Computed values

According to PBEsol, AlGa3InAs5 (C2) (C2 ordered phase, 40% dissimilar pairs) has a formation energy of -0.30 eV per atom.

At the LDA level, tungsten hexachloride (Im-3m) shows a volume of 31.2 Å³ per atom. As measured, WCl6 (R-3) has a volume of 25.50 Å³/atom (diffraction).

At the PW91 level, PbSrTi2O6 (P4mm) (on the lattice of BaSrTi2O6) shows a theoretical smallest direct gap of 2.364 eV.

At the SCAN level, GaBP2 (P3m1) (+2% uniaxial strain along [0001], other dimensions held) shows an energy relative to the unstrained cell of 6.072 meV/atom and a uniaxial stress, positive in tension of 6.095 GPa.

According to PET-OMat-S (machine-learned potential), hafnium silicate (P2) (+1.5% shear, axes [001] and [010]) has an energy relative to the unstrained cell of 0.195 meV/atom and a shear stress of 0.278 GPa.

At the r²SCAN level, delta-vanadium nitride shows a density of states within about 0.2 eV of the Fermi level of 0.828 states/eV per atom and a mean Fermi velocity of 4.482 10⁵ m/s.

According to PW91, Ga3Pd5 (Pbam) has a density of states within about 0.4 eV of the Fermi level of 0.320 states/eV per atom.

At the HSE06@PBE level, wurtzite zinc oxide (biaxially strained by +1.5% in the (0001) plane, cell otherwise fixed) shows a theoretical smallest direct gap of 2.522 eV. Experimentally, unstrained ZnO (wurtzite, P63mc) has a band gap of 3.2 eV.